Within DFT (r2SCAN), trigonal InSnO3 (space group P-31m) (-1.6% isotropic strain within the (0001) plane) is found to have an ε⊥ (normal to the (0001) plane) of 1.608 %.
monoclinic WNi2 (space group C2/m) was studied in hybrid DFT (HSE06), where its formation energy from the elements equals 0.17 eV/atom.
In2B2P3Sb (space group R3m) was studied in LAK, where its computed electronic band gap equals 0.21 eV.
Within PET-MAD-S 1.6 (machine-learned potential), orthorhombic PbSnSeTe (space group Pmm2) (-1.2% isotropic strain within the (001) plane) is found to have a cell volume per atom of 31.1 Å3/atom.
trigonal VSiC2 (space group P3m1) (ε_[11-20] = -0.5%, uniaxial) was studied in DFT (r2SCAN), where its electronic DOS in a window of about ±0.4 eV centered on the Fermi energy equals 0.351 states/eV per atom, its E(ε) − E(0) equals 0.283 meV atom⁻¹ and its uniaxial tensile stress (negative in compression) equals -1.723 GPa.
rhombohedral TiRu4NiAl2 (space group R-3m) was studied in hybrid DFT (HSE06) (remark: doubtful: it includes the strain energy of another functional's geometry), where its formation energy from the elements equals -0.65 eV/atom.
monoclinic Cs4CdZnSi2 (space group C2/m) was studied in DFT (r2SCAN), where its density ρ equals 4.001 g/cm^3, its avg. NN distance rNN equals 3.126 Å, its cell length a equals 8.111 Å, its unit-cell parameter b equals 11.65 Å, its lattice parameter c equals 6.725 Å and its lattice parameter β (conventional cell) equals 90.42 deg.
Within DFT (PBEsol), rhombohedral Ca2Ni3P (space group R-3m) is found to have an electronic DOS in a window of about ±0.2 eV centered on the Fermi energy of 0.542 states/eV per atom.
rhombohedral Ag2TeCl6 (space group R-3) (R3 ordering, 67% unlike pairs) was studied in r2SCAN+D3(BJ), where its cell volume per atom equals 24.9 Å3/atom.
Within AM05, tetragonal Ta4VWMn2 (space group P4/mmm) (+3% isotropic strain within the (001) plane) is found to have an electronic DOS in a window of about ±0.2 eV centered on the Fermi energy of 0.775 states/eV per atom.
Within r2SCAN+D3(BJ), monoclinic TaW2ReS8 (space group Cm) (ε_[001] = +1%, uniaxial) is found to have a maximum first-shell bond length around sulfur of 2.448 Å and a mean transverse normal strain of -0.186 %.
Within DFT (PBEsol), orthorhombic FeMnPtAu5 (space group Pmm2) is found to have a net magnetization of 0.88 μB/atom.
tetragonal NiFe (space group P42/mmc) (initially P42/mmc) was studied in hybrid DFT (HSE06) (remark: doubtful: it includes the strain energy of another functional's geometry), where its formation energy from the elements equals -0.17 eV/atom.
Within PBEsol+DMFT, orthorhombic CoNi6Cu5 (space group Immm) is found to have a largest persistent d-electron local moment in the paramagnet of 1.300 μ_B, a largest instantaneous d-shell magnetic moment of 1.731 μ_B and a quasiparticle mass enhancement of 2.833.
tetragonal KGaGeO4 (space group I-4) (ε_[110] = -2%, uniaxial) was studied in DFT (PBEsol), where its computed smallest valence-to-conduction band gap at the same k-point equals 2.143 eV.
A sheet of HfSn2S6 was studied in r2SCAN+rVV10, where its E_vac − E_CBM equals 5.58 eV.
BaPbTa2O6 (space group P4/mmm) (-2% biaxial strain in the (001) plane) was studied in DFT (r2SCAN), where its electronic DOS in a window of about ±0.2 eV centered on the Fermi energy equals 0.316 states/eV per atom, its E(ε) − E(0) equals 15.47 meV atom⁻¹ and its mean in-plane stress σ∥ (positive = tensile) equals -9.450 GPa.
AlB2-type CrB2 was studied in DFT (PBEsol), where its cell volume per atom equals 7.4 Å3/atom. Experimentally, CrB2 (P6/mmm) has a volume of 7.82 Å³/atom (diffraction).
Within mBEEF, monoclinic Ni3AgCu4 (space group P2/m) is found to have a net magnetization of 0.18 μB/atom.
Within PET-MAD-S 1.6 (machine-learned potential), trigonal Pb2BeCd3Se6 (space group P3m1) is found to have a cell volume per atom of 29.6 Å3/atom.
orthorhombic CaCu4SbAs (space group Cmmm) (under an applied pressure of 12 GPa) was studied in DFT (r2SCAN), where its cell length a equals 10.24 Å, its unit-cell parameter b equals 10.51 Å, its lattice parameter c equals 3.946 Å, its density ρ equals 7.681 g/cm^3, its avg. NN distance rNN equals 2.499 Å and its shortest bond length from Cu to its first coordination sphere equals 2.379 Å.
monoclinic C6H7N3O3 (space group P21/c) (+1.6% isotropic strain within the (001) plane) was studied in PET-OMat-S+D3(BJ) (machine-learned potential), where its E(ε) − E(0) equals 0.420 meV atom⁻¹ and its mean in-plane stress σ∥ (positive = tensile) equals 0.458 GPa.
monoclinic Li4Sc3InTe8 (space group C2/m) was studied in DFT (r2SCAN) (remark: doubtful: the gap is so narrow that the bands may be inverted), where its direction-averaged hole mass mh (harmonic mean) equals 0.332 m_0.
Within DFT (PBEsol), tetragonal HfPd (space group P4/nmm) (+1.5% isotropic strain within the (110) plane) is found to have a cell volume per atom of 18.0 Å3/atom.
Within hybrid DFT (HSE06), tetragonal MgPbZn2Se4 (space group I-42m) (at the lattice parameters of MgCdZn2Se4) is found to have a computed smallest valence-to-conduction band gap at the same k-point of 2.594 eV.
Within rVV10, orthorhombic TiSn4 (space group Cmmm) is found to have an electronic DOS in a window of about ±0.4 eV centered on the Fermi energy of 0.632 states/eV per atom, an arithmetic mean of the Voigt and Reuss shear moduli of 31.46 GPa, a VRH Young's modulus of 80.14 GPa, a VRH Poisson's ratio of 0.274, an isotropic aggregate VP of 3.929 km s⁻¹ and a transverse wave speed cT in a polycrystalline solid of 2.193 km s⁻¹.
BaTiP2 (space group R-3m) was studied in rev-vdW-DF2, where its lowest zone-centre optic mode frequency (negative when imaginary) equals 107.1 cm⁻¹.
orthorhombic PtGe3S4 (space group Pmmm) was studied in MACE-MPA-0 (machine-learned potential), where its lowest zone-centre optic mode frequency (negative when imaginary) equals -123.5 cm⁻¹.
orthorhombic InOBr (space group Pmmn) was studied in DSH, where its computed electronic band gap equals 4.32 eV.
Within hybrid DFT (HSE06), Al4SnC2Se (space group P-6m2) is found to have an electronic DOS in a window of about ±0.2 eV centered on the Fermi energy of 0.100 states/eV per atom.
Within hybrid DFT (HSE06), tetragonal Pt4Ni3Sn (space group I4/mmm) (spin polarisation off) (remark: doubtful: it includes the strain energy of another functional's geometry) is found to have a relative energy E_rel (FM-initialized state taken as zero) of 588.0 meV per Ni atom.
Within hybrid DFT (HSE06), tetragonal Li2HgSiSe4 (space group I-42m) is found to have an average electron effective mass of 0.19 m_0.